BiSbSe2Te [R3m, No. 160] (-0.75% isotropic strain within the (0001) plane) was studied in PBE+D3(BJ), where its mean atomic volume equals 28.7 Å^3/atom.
Within GFN1-xTB (tight binding), CSi7 [Cm, No. 8] is found to have a mean atomic volume of 18.9 Å^3/atom.
AgTiS2 [R3m] was studied in GGA-PBEsol, where its mean atomic volume equals 17.0 Å^3/atom.
Within DFT-LDA, AlB5P6 [Amm2, No. 38] is found to have a mean atomic volume of 16.5 Å^3/atom.
NiPt2TiSi4 [Pm, No. 6] was studied in GGA-PBE, where its mean atomic volume equals 14.8 Å^3/atom.
Rh2CoO4 [Fd-3m, No. 227] (+1% isotropic strain within the (001) plane) was studied in GGA-PBEsol, where its mean atomic volume equals 10.8 Å^3/atom.
simple cubic Sb was studied in GGA-PBEsol, where its mean atomic volume equals 29.3 Å^3/atom. Experimentally, it has a volume of 31.55 Å³/atom (diffraction).
Within PET-MAD-S 1.6 (machine-learned potential), Zr3CN [R-3, No. 148] ([0001] axis strained uniaxially by +1.6%) is found to have a mean atomic volume of 15.1 Å^3/atom.
Within PET-OMat-S (machine-learned potential), AlHfC2 [P4/mmm, No. 123] is found to have a mean atomic volume of 11.5 Å^3/atom.
Within optB88-vdW, 2H-SnS2 [P-3m1] is found to have a mean atomic volume of 23.4 Å^3/atom.
GeSiN2O [P2_1, No. 4] was studied in SevenNet-0+D3(BJ) (machine-learned potential), where its mean atomic volume equals 12.8 Å^3/atom.
Sn3Pb4Se7 [R-3m, No. 166] (+1% isotropic strain within the (0001) plane) was studied in MACE-MPA-0 (machine-learned potential), where its mean atomic volume equals 29.3 Å^3/atom.
Within MACE-MPA-0 (machine-learned potential), TiHfS4 [Pc, No. 7] is found to have a mean atomic volume of 18.6 Å^3/atom.
wurtzite BeTe (-1.5% isotropic strain within the (0001) plane) was studied in RPBE, where its mean atomic volume equals 22.7 Å^3/atom.
Within DFT-LDA, Cs4TiSnCl12 [P4/mmm] (at 1 GPa) is found to have a mean atomic volume of 26.2 Å^3/atom.
InNi2Lu2 [P4/mbm, No. 127] was studied in GGA-PBE, where its mean atomic volume equals 19.1 Å^3/atom.
Within r2SCAN+SOC, Sn2Li7 [Cmmm, No. 65] is found to have a mean atomic volume of 17.7 Å^3/atom. In the lab, it shows a volume of 17.84 Å³/atom (diffraction).
Within GGA-PBE, CoDy2C4 [Ibam, No. 72] is found to have a mean atomic volume of 12.9 Å^3/atom.
Within rVV10, FePS3 [C2/m, No. 12] (+2.25% isotropic strain within the (001) plane) is found to have a mean atomic volume of 20.4 Å^3/atom. Measurements on unstrained FePS3 (C2/m) find a volume of 19.57 Å³/atom (diffraction).
Within PET-MAD-S 1.6 (machine-learned potential), Si6Ge3CSn2 [P1, No. 1] is found to have a mean atomic volume of 20.7 Å^3/atom.
CdPb2SeTe2 [I4mm, No. 107] was studied in PET-OMat-S (machine-learned potential), where its mean atomic volume equals 31.4 Å^3/atom.
RuTiO3 [R3c, No. 161] (-3% isotropic strain within the (0001) plane) was studied in GGA-PBEsol, where its mean atomic volume equals 9.7 Å^3/atom.
Within GGA-PBE, AlGaInScS6 [R3, No. 146] (-0.5% isotropic strain within the (11-20) plane) is found to have a mean atomic volume of 20.0 Å^3/atom.
Within MACE-MPA-0 (machine-learned potential), Mn4Se3Te [Pmm2, No. 25] is found to have a mean atomic volume of 21.0 Å^3/atom.